Calculated properties

[PBE] NdRh3Ni3As4 [P-6m2]: average volume per atom = 15.1 A^3/atom
[PET-OMat-S+D3(BJ) (machine-learned potential)] ordered Ga₀.₅Al₀.₅P [P3m1, trigonal], under uniaxial strain of -3% in the [112̄0] direction: average volume per atom = 19.9 A^3/atom
[HSE06@PBE] sodium yttrium zirconium oxide (NaYZr₂O₆) [Amm2, orthorhombic], initial space group Amm2: calculated smallest direct gap = 5.390 eV
[SevenNet-l3i5 (machine-learned potential)] silver bismuth oxide (AgBiO₂) [P6₃/mmc, hexagonal]: average volume per atom = 19.0 A^3/atom
[PBE+D3(BJ)] calcium magnesium chloride (CaMgCl₄) [C2/m, monoclinic], under uniaxial strain of +2% in the [010] direction: average volume per atom = 25.1 A^3/atom
[PBE] Lu₂SbBi [R3̄m, rhombohedral]: average DOS within approximately ±0.2 eV of the Fermi level = 0.153 states/eV per atom, mean Fermi speed = 7.730 10⁵ m/s
[PET-OMat-S (machine-learned potential)] molybdenum indium selenide (Mo₃InSe₃) [P6₃/m, hexagonal], under uniaxial strain of -3% in the [112̄0] direction: elastic strain energy = 1.632 meV per atom, tension-positive uniaxial stress = -0.902 GPa
[GW (G0W0@PBE)] Al4P3As [Amm2] (remark: doubtful: the step to a band edge, which was taken from another method's bands, may not hold here): calculated band gap = 2.07 eV
[PBEsol] tantalum oxide (TaO₂) [I4₁/amd, tetragonal], at a pressure of 6 GPa: crystal density = 10.43 g/cm^3, avg. NN distance r_NN = 1.992 Å, d_min(Ta–any atom) = 1.992 Å [observed: TaO2 (tetragonal, P42/mnm) at ambient pressure: density = 10 g/cm³ (298 K)]
[PBE] intermetallic Fe₃Co₂Ni [P3̄m1, trigonal]: average DOS within approximately ±0.2 eV of the Fermi level = 1.237 states/eV per atom, DOS spin polarization near E_F = -75.22 %, largest on-site spin moment = 2.789 μB
[LDA] Br2Cl3F3 [Cm], +0.75% biaxial strain in the (001) plane (remark: doubtful: it relaxed to a cell whose proportions differ from the given one's by over 8%): average volume per atom = 19.8 A^3/atom
[LDA] ordered Ti₀.₅Zr₀.₅Se₂ [R3̄m, rhombohedral], at a pressure of 10 GPa: average DOS within approximately ±0.4 eV of the Fermi level = 0.518 states/eV per atom
[r2SCAN] strontium lutetium gallium oxide (SrLuGaO₄) [I4mm, tetragonal]: calculated band gap = 4.18 eV
[PET-OMAD-S (machine-learned potential)] Ga5NP2As2 [R3m]: lowest zone-center optical phonon frequency (negative if imaginary) = 43.85 1/cm
[rev-vdW-DF2] niobium bromide (NbBr₄) [C2/m, monoclinic], biaxially strained by +1.5% in the (100) plane: average volume per atom = 29.3 A^3/atom [observed: unstrained NbBr4 (C2/m): volume = 28.93 Å³/atom (298 K, diffraction)]
[HSE06@PBE] barium silver indium oxide (Ba₂AgInO₄) [P4/mmm, tetragonal]: calculated band gap = 2.48 eV
[PET-OMat-S (machine-learned potential)] marcasite FeS₂ [Pnnm, orthorhombic]: average volume per atom = 13.6 A^3/atom [observed: volume = 13.61 Å³/atom (diffraction)]
[MACE-MPA-0 (machine-learned potential)] ordered SnS₀.₅Se₀.₂₅Te₀.₂₅ [C2/m, monoclinic]: K_0 = 47 GPa
[r2SCAN] intermetallic Ti₂Rh [I4/mcm, tetragonal], lattice fixed to that of Zr₂Rh: avg. NN distance r_NN = 2.766 Å, average Ti-site bond length (15 nearest neighbors) = 3.254 Å
[PBEsol] yttrium aluminum nitride (YAlN₂) [P4/mmm, tetragonal]: ΔE_f = -1.14 eV atom⁻¹
[SevenNet-l3i5 (machine-learned potential)] ordered Sc₀.₅Al₀.₅N [P4/mmm, tetragonal]: ΔE_f = -1.43 eV atom⁻¹
[r2SCAN] titanium vanadium manganese boride (TiVMn₂B₂) [Fmm2, orthorhombic]: average DOS within approximately ±0.2 eV of the Fermi level = 0.607 states/eV per atom, DOS spin polarization near E_F = 0.19 %, largest on-site spin moment = 1.927 μB
[r2SCAN] Au2CuSn3 [Cm], -2% biaxial strain in the (010) plane (remark: doubtful): average DOS within approximately ±0.4 eV of the Fermi level = 0.347 states/eV per atom
[PBE] Li2PbNb2O7 [I4/mmm]: ΔE_f = -2.32 eV atom⁻¹
[PBE] lanthanum yttrium aluminum oxide (LaYAl₂O₆) [I4̄2m, tetragonal], biaxially strained by -1.5% in the (001) plane: electron effective mass = 0.65 m₀
[PW91] niobium chromium carbide (NbCrC) [P3m1, trigonal]: calculated band gap = 0.00 eV
[WC] intermetallic La₂ScIn₉ [P3̄m1, trigonal]: average DOS within approximately ±0.4 eV of the Fermi level = 0.474 states/eV per atom
[rev-vdW-DF2] 3C-SiC [F-43m]: ΔE (vs. Pmm2 phase) = -1062 meV per atom
[PBE] FeVO4 [F222]: average DOS within approximately ±0.4 eV of the Fermi level = 0.254 states/eV per atom, largest on-site spin moment = 3.267 μB [observed: FeVO4 (P-1): ordered moment = 4.51 μB (for Fe, the largest of three sites, along the ellipse's major axis, at 2 K, by neutron diffraction)]
[r²SCAN+D3(BJ)-ATM] ordered RuCl₁.₅Br₁.₅ [Pm, monoclinic] (remark: doubtful): average DOS within approximately ±0.4 eV of the Fermi level = 0.551 states/eV per atom
[PBEsol] violarite (FeNi₂S₄) [Fd3̄m, cubic], biaxially strained by -0.75% in the (111) plane: average DOS within approximately ±0.4 eV of the Fermi level = 0.537 states/eV per atom, elastic strain energy = 1.075 meV per atom, average in-plane stress (tensile positive) = -1.486 GPa
[PET-OMat-S (machine-learned potential)] Rb2KVF6 [Fm-3m], -3.6% uniaxial strain along [111]: average volume per atom = 18.4 A^3/atom [observed: unstrained Rb2KVF6 (Fm-3m): volume = 17.36 Å³/atom (diffraction)]